8H-SZn, ε_biax = -0.8% in the (11-20) plane | MACE-MPA-0 (machine-learned potential) | average volume per atom: 20 Å3/atom; vs observed: unstrained SZn (8-layer polytype, P63mc): volume = 19.71 Å³/atom (diffraction)
LaPdSi (space group I41md), under uniaxial strain of +2.25% in the [110] direction | DFT-PBEsol | average volume per atom: 22 Å3/atom
LaNb2Ru3 (space group P4/mmm), ε_biax = +0.8% in the (100) plane | DFT-r2SCAN | average volume per atom: 18 Å3/atom
GaHfPt (space group P63/mmc) | DFT-r2SCAN | average volume per atom: 17 Å3/atom
Na2GeClBr3 (space group Immm) | AM05 | average volume per atom: 31 Å3/atom
O8Sc3Y (space group Cm), ε_biax = -1.6% in the (010) plane | DFT-r2SCAN | average volume per atom: 11 Å3/atom
AlMg4Sn (space group P4/mmm) | vdW-DF2 | average volume per atom: 27 Å3/atom
NaScSe2 (space group R3m) | DFT-r2SCAN | average volume per atom: 26 Å3/atom
Pt2Zr (space group I4/mmm) | DFT-PBEsol | average volume per atom: 17 Å3/atom
AlCoIrZr (space group F-43m), ε_biax = -1.2% in the (001) plane | DFT-r2SCAN | average volume per atom: 15 Å3/atom
AsBBi3Ga3 (space group Cm) | PET-OMAD-S (machine-learned potential) | average volume per atom: 26 Å3/atom
CsRbIn2Br6 (space group Cm) | MS0 | average volume per atom: 44 Å3/atom
AlAsP4Sb4 (space group I-4m2) | DFT-PBEsol | average volume per atom: 26 Å3/atom
Nb2VC3 (space group P4/mmm) | PET-OMat-S (machine-learned potential) | average volume per atom: 11 Å3/atom
ordered CSi0.25Ge0.75 (space group R3m) | DFT-r2SCAN | average volume per atom: 13 Å3/atom
AlRu (space group P4/mmm) | MACE-MPA-0 (machine-learned potential) | average volume per atom: 14 Å3/atom; vs observed: AlRu (Pm-3m): volume = 13.39 Å³/atom (diffraction)